{"formula": "CaGaSnH", "sg": "P3m1", "experiment": "volume 20.68 Å³/atom (diffraction)", "xc": "r²SCAN", "V/N [A^3/atom]": 20.3}
{"formula": "ZrIr5P", "sg": "P4/mmm", "xc": "r²SCAN", "V/N [A^3/atom]": 15.0}
{"formula": "orthorhombic YNiB4 (yttrium nickel boride)", "sg": "#65", "xc": "r²SCAN", "V/N [A^3/atom]": 9.6}
{"formula": "LaYAg2As4", "sg": "P4mm", "xc": "r²SCAN", "V/N [A^3/atom]": 21.6}
{"formula": "monoclinic YW2MoO8 (yttrium tungsten molybdenum oxide)", "sg": "#13", "xc": "r2SCAN+U", "V/N [A^3/atom]": 12.3}
{"formula": "tetragonal SrThP2S8", "sg": "#135", "xc": "r2SCAN+rVV10", "V/N [A^3/atom]": 24.7}
{"formula": "orthorhombic Eu-Pd-Zn compound EuPdZn", "sg": "#62", "xc": "r²SCAN", "V/N [A^3/atom]": 20.9}
{"formula": "trigonal GdSiI", "sg": "#164", "xc": "r2SCAN+rVV10", "V/N [A^3/atom]": 27.8}